{"compound": "beta-tridymite SiO2", "space_group": "P63/mmc, No. 194", "system": "-1% uniaxial strain along [1-100]", "method": "DFT-PBEsol", "V/N [Å³/atom]": 17.0, "observed": "unstrained SiO2 (P63/mmc): volume = 15.23 Å³/atom (diffraction)"}
{"compound": "CdMnPI", "space_group": "Cm", "method": "DFT (LDA)", "V/N [Å³/atom]": 23.5}
{"compound": "NiO", "space_group": "I-4m2, No. 119", "method": "DFT-PBEsol", "remark": "not the ground state; doubtful: it relaxed to a cell whose proportions differ from the given one's by over 8%", "V/N [Å³/atom]": 10.3, "observed": "NiO (Fm-3m): volume = 9.11 Å³/atom (diffraction)"}
{"compound": "NiSi", "space_group": "P63/mmc", "system": "started as wurtzite", "method": "MACE-MPA-0 (machine-learned potential)", "V/N [Å³/atom]": 15.5, "observed": "NiSi (Pnma): volume = 12.10 Å³/atom (diffraction)"}
{"compound": "spinel CdLu2Se4", "method": "DFT-PBEsol", "V/N [Å³/atom]": 26.8}
{"compound": "AlCl3", "space_group": "Cmcm", "method": "PET-MAD-S 1.6 (machine-learned potential)", "V/N [Å³/atom]": 23.8, "observed": "AlCl3 (C2/m): volume = 22.09 Å³/atom (diffraction)"}
{"compound": "Ti2ZrBa3O9", "space_group": "Pmm2, No. 25", "system": "+1.2% biaxial strain in the (001) plane", "method": "rigid-ion Morse (force field)", "remark": "doubtful", "V/N [Å³/atom]": 13.7}
{"compound": "A15 IrNb3", "method": "PET-MAD-S 1.6 (machine-learned potential)", "V/N [Å³/atom]": 17.1, "observed": "volume = 16.89 Å³/atom (diffraction)"}
{"compound": "CrBiS2Br2", "space_group": "Pmm2, No. 25", "system": "+1.2% uniaxial strain along [010]", "method": "rev-vdW-DF2", "V/N [Å³/atom]": 26.7}
{"compound": "Ru2AlKO6", "space_group": "Imm2, No. 44", "system": "-1% biaxial strain in the (001) plane", "method": "DFT-PBEsol", "V/N [Å³/atom]": 10.5}
{"compound": "VTiHfN3", "space_group": "I4mm, No. 107", "system": "-0.5% biaxial strain in the (001) plane", "method": "MACE-MPA-0 (machine-learned potential)", "V/N [Å³/atom]": 10.2}
{"compound": "α-Sn", "method": "LAK", "V/N [Å³/atom]": 38.1, "observed": "volume = 34.19 Å³/atom (diffraction)"}
{"compound": "NbW3S3Se5", "space_group": "Cm", "system": "-0.5% uniaxial strain along [001]", "method": "GFN1-xTB (tight binding)", "V/N [Å³/atom]": 17.7}
{"compound": "Al5GaAs6", "space_group": "P3m1, No. 156", "method": "DFT-PBE", "V/N [Å³/atom]": 23.6}
{"compound": "VZrHf2O8", "space_group": "Cmmm, No. 65", "method": "DFT (r2SCAN)", "V/N [Å³/atom]": 11.9}
{"compound": "TaN", "space_group": "P63mc, No. 186", "method": "CHGNet 0.3.0 (machine-learned potential)", "remark": "doubtful: it relaxed to a cell whose proportions differ from the given one's by over 8%", "V/N [Å³/atom]": 13.3, "observed": "TaN (P6/mmm): volume = 11.28 Å³/atom (diffraction)"}
{"compound": "Sc2NF2Br", "space_group": "P-6m2, No. 187", "method": "PET-MAD-S 1.6 (machine-learned potential)", "V/N [Å³/atom]": 14.9}
{"compound": "Au3CuSn4", "space_group": "P-3m1, No. 164", "system": "-2% biaxial strain in the (0001) plane", "method": "PET-OMat-S (machine-learned potential)", "V/N [Å³/atom]": 22.3}
{"compound": "Y2CrMnO6", "space_group": "P-6m2", "system": "-2.4% biaxial strain in the (10-10) plane", "method": "MACE-MPA-0 (machine-learned potential)", "V/N [Å³/atom]": 12.7}
{"compound": "cubic SrTiO3", "space_group": "Pm-3m", "system": "+1% uniaxial strain along [110]", "method": "PET-MAD-S 1.6 (machine-learned potential)", "V/N [Å³/atom]": 12.0, "observed": "unstrained SrTiO3 (Pm-3m): volume = 11.85 Å³/atom (diffraction)"}
{"compound": "MoWSe4", "space_group": "P-6m2, No. 187", "system": "+0.75% biaxial strain in the (0001) plane", "method": "PBE+D3(BJ)", "V/N [Å³/atom]": 20.0}
{"compound": "Co2Th", "space_group": "P6/mmm, No. 191", "method": "PET-OMat-S (machine-learned potential)", "V/N [Å³/atom]": 17.9}
{"compound": "Sn6SeTe5", "space_group": "P2/m, No. 10", "method": "DFT (r2SCAN)", "V/N [Å³/atom]": 31.5}
{"compound": "ReW3", "space_group": "Immm, No. 71", "system": "+1.6% uniaxial strain along [010]", "method": "EAM (force field)", "V/N [Å³/atom]": 15.2}
{"compound": "MnPt", "space_group": "P4/mmm, No. 123", "method": "DFT-PBEsol", "remark": "doubtful: the run may have ended in a false, metastable or unconverged electronic or spin state", "V/N [Å³/atom]": 13.9, "observed": "volume = 13.79 Å³/atom (diffraction)"}
{"compound": "Co2LaB2", "space_group": "I4/mmm, No. 139", "method": "DFT (r2SCAN)", "V/N [Å³/atom]": 13.2}
{"compound": "Al2AsSb", "space_group": "R3m", "method": "DFT-PBE", "V/N [Å³/atom]": 27.1}
{"compound": "wurtzite InP", "space_group": "P63mc, No. 186", "method": "DFT-PBE", "V/N [Å³/atom]": 26.4, "observed": "InP (F-43m): volume = 25.27 Å³/atom (diffraction)"}
{"compound": "WHfO5", "space_group": "I4mm, No. 107", "system": "at 20 GPa", "method": "r2SCAN+rVV10", "V/N [Å³/atom]": 13.7}
{"compound": "BiNaS2", "space_group": "R-3m, No. 166", "system": "-1.5% biaxial strain in the (0001) plane", "method": "PET-OMAD-S (machine-learned potential)", "V/N [Å³/atom]": 23.1}
{"compound": "MnS2", "space_group": "Pa-3, No. 205", "method": "MACE-MPA-0 (machine-learned potential)", "V/N [Å³/atom]": 13.7}
{"compound": "Rb4PCl", "space_group": "P-6m2, No. 187", "method": "PBE+D3(BJ)", "V/N [Å³/atom]": 35.4}